MoSi2-type CuHf2 (#139), +0.8% biaxial strain in the (001) plane; SevenNet-l3i5 (machine-learned potential); total energy per atom referenced to zero strain: 0.900 meV per atom; average in-plane stress (tensile positive): 0.958 GPa
ZnMgTe2 (#156); GGA-PBEsol; lowest Γ-point phonon frequency excluding acoustic modes (imaginary reported as negative): 36.62 1/cm
cubic AlN (#216), +0.75% uniaxial strain along [111]; PET-OMat-S (machine-learned potential); volume: 10.7 Å³ per atom [lab value: unstrained AlN (P63mc): volume = 10.43 Å³/atom (diffraction)]
Co9S8 (#225), +2.25% biaxial strain in the (001) plane; r²SCAN; N(E) within ~0.4 eV of EF: 0.478 states/eV per atom
Ru3W2 (#166); PET-OMat-S (machine-learned potential); lowest Γ-point phonon frequency excluding acoustic modes (imaginary reported as negative): 59.43 1/cm
Dy3Cr6Zn2 (I-42m); GGA-PBE; unit cell dimension a: 9.374 angstrom; c lattice constant: 9.193 angstrom
3C-SiC (F-43m); r²SCAN+D4; formation enthalpy: -0.38 eV/atom [lab value: formation enthalpy = -65.3 kJ/mol (cubic, beta, 298.15 K)]
Sc4N3F3 (#5), +1% uniaxial strain along [100]; PET-MAD-S 1.6 (machine-learned potential); total energy per atom referenced to zero strain: 0.436 meV per atom; stress along the uniaxial loading direction (positive for tension): 1.111 GPa
Ga2PAs (Cm), +0.8% uniaxial strain along [001]; GFN1-xTB (tight binding); volume: 23.3 Å³ per atom
HfAl2BaO6 (#155); r²SCAN (remark: doubtful: it includes the strain energy of another functional's geometry); formation enthalpy: -3.17 eV/atom
Pt2RuMo3Si3 (#156); GGA-PBE; volumetric mass density: 9.450 g cm⁻³; average nearest-neighbour interatomic distance: 2.513 angstrom; unit cell dimension a: 4.042 angstrom; c lattice constant: 10.72 angstrom; average distance from the Pt site to its 8 nearest neighbors: 2.589 angstrom
RbO3Cl (R3m), +0.8% uniaxial strain along [1-100]; GGA-PBE (remark: without LO-TO splitting); highest optical phonon frequency at Γ: 876 1/cm
MoWS3Se, 2D slab, -0.8% uniaxial strain in its plane, at right angles to a shortest lattice vector; GFN1-xTB (tight binding); total energy per atom referenced to zero strain: 0.586 meV per atom; 2D uniaxial stress σ (positive in tension): -0.776 N/m
NaBaZrBiO6 (P4/nmm); MACE-MPA-0 (machine-learned potential); highest Γ-point phonon frequency of the simulation cell: 749.5 1/cm; E − E(F-43m ordering): -11.14 meV per atom
TiGe2TaO6 (#225); LDA (VWN); computed energy band gap: 0.00 eV
Cu5Na3O4 (#8), -2.4% biaxial strain in the (001) plane; HSEsol; computed direct band gap: 2.176 eV
Al2PAs (P3m1); GW (G0W0 from PBE); computed direct band gap: 2.777 eV
ZrAgS2 (#160); DFT-LDA; volume: 18.1 Å³ per atom
CuAu-I GaAlAs2; HSE03; computed energy band gap: 1.71 eV
NiCoW8Si2 (#89); MACE-MPA-0 (machine-learned potential); lowest Γ-point phonon frequency excluding acoustic modes (imaginary reported as negative): 58.52 1/cm
Pb3MnLa5 (#193); GGA-PBE; largest local magnetic moment (spin contribution): 3.420 Bohr magnetons
MnLi2O2F (#9), +2% biaxial strain in the (001) plane; GGA-PBEsol; longest center-to-vertex distance in the O coordination polyhedron: 2.311 angstrom; strain along the (001) plane normal: -0.931 %
InSbSe2 (#156); GGA-PBEsol; computed energy band gap: 0.87 eV
c-Si; GW (G0W0 from LDA); computed direct band gap: 3.217 eV [lab value: smallest direct gap = 3.4 eV (298 K, at Γ)]